C40 TaSi2: calculated and measured properties

Poisson's ratio. In the lab it is 0.19 (295 K, resonant ultrasound). Calculations give 0.186 with r²SCAN, 0.187 with HSE, 0.212 with PET-OMat-S (machine-learned potential), 0.187 with HSEsol, 0.213 with PET-OMAD-S (machine-learned potential) and 0.195 with GGA-PBEsol.

C13. In the lab it is 90.1 GPa (resonant ultrasound spectroscopy). Calculations give 91.76 GPa with GGA-PBEsol, 102.8 GPa with PET-OMAD-S (machine-learned potential), 102.8 GPa with PET-OMat-S (machine-learned potential), 94.43 GPa with HSEsol, 86.84 GPa with GGA-PBE, 92.18 GPa with r²SCAN and 91.87 GPa with HSE.

Shear modulus. In the lab it is 151 GPa (295 K, resonant ultrasound spectroscopy). Calculations give 159.4 GPa with HSE, 165.8 GPa with HSEsol, 157 GPa with r²SCAN, 150.9 GPa with GGA-PBEsol, 128.6 GPa with PET-OMat-S (machine-learned potential), 160 GPa with r2SCAN+rVV10, 127.2 GPa with PET-OMAD-S (machine-learned potential) and 143.4 GPa with GGA-PBE.